Simulation summary

r²SCAN predicts that thallium manganese chloride (Tl3MnCl5) (I4/mcm, tetragonal) has a bulk modulus of 20 GPa.

PET-OMat-S (machine-learned potential) predicts that intermetallic PdFe8Pt3 (P2/m, monoclinic) has an enthalpy of formation of -0.10 eV/atom.

GGA-PBEsol predicts that lithium cadmium tin sulfide (Li2CdSnS4) (I-42m, tetragonal) has a harmonic mean of the directional hole effective masses of 0.570 m₀, a polycrystalline shear modulus in the Voigt-Reuss-Hill approximation of 15.87 GPa, a Hill-averaged Young's modulus of 42.14 GPa, an elastic stiffness c11 of 58.33 GPa and an elastic stiffness c12 of 41.63 GPa.

r2SCAN+D3(BJ) gives AsSeCl (P21/m) a harmonic mean of the directional hole effective masses of 1.156 m₀, a polycrystalline shear modulus in the Voigt-Reuss-Hill approximation of 11.44 GPa, a Hill-averaged Young's modulus of 29.57 GPa, a median energy of optical excitations of 4.286 eV and a Poisson's ratio from the Hill-averaged bulk and shear moduli of 0.293.

GGA-PBEsol predicts that Pd2NiSn4 (R-3m) (+3% uniaxial strain along [1-100]) has a computed VBM–CBM gap of 0.00 eV.

r²SCAN predicts that intermetallic Al2W3 (R-3m, rhombohedral) has a ρ_calc of 13.08 g cm⁻³, a nearest-neighbor distance averaged over all atoms of 2.657 Å, a lattice constant a of 4.453 Å, a c lattice constant of 13.43 Å and a ⟨d⟩ from the Al site to its 8 NNs of 2.714 Å.

SevenNet-l3i5 (machine-learned potential) gives chalcopyrite AgAlSe2 (I-42d) a volume of 25.4 Å³/atom. Measurements on AgAlSe2 (I-42d) find a volume of 23.83 Å³/atom (diffraction).

r2SCAN+rVV10 predicts that intermetallic VMnIrNi (Pmmm, orthorhombic) (remark: doubtful) has an enthalpy of formation of -0.40 eV/atom.

HSE06+D3 predicts that Sb4TeSe3Cl4 (P3m1) (-0.8% biaxial strain in the (0001) plane) has a computed direct gap Eg,dir of 1.677 eV, an E_strain of 0.631 meV per atom and a mean biaxial stress (tension positive) of -0.390 GPa.

r2SCAN+D3(BJ)-ATM predicts that C5H4N2O3Te2 (P-1, triclinic) (remark: doubtful) has an average electron effective mass of 3.32 m₀.

r²SCAN gives Y6PbGe3Si4 (P1, triclinic) (-4.5% (001) biaxial strain) a lattice constant a of 5.547 Å, a lattice parameter b of 7.126 Å, a c lattice constant of 8.479 Å, a ρ_calc of 6.062 g cm⁻³, a nearest-neighbor distance averaged over all atoms of 2.585 Å and a shortest center-to-vertex distance in the Si coordination polyhedron of 2.363 Å.

GGA-PBEsol predicts that vanadium germanide (VGe2) (P6_222, hexagonal) (-1% (0001) biaxial strain) (remark: doubtful: the average over energy may be far from the value at the Fermi level itself, and can even change the other way) has a density of states N(E) averaged over approximately EF ± 0.2 eV of 0.637 states/eV per atom.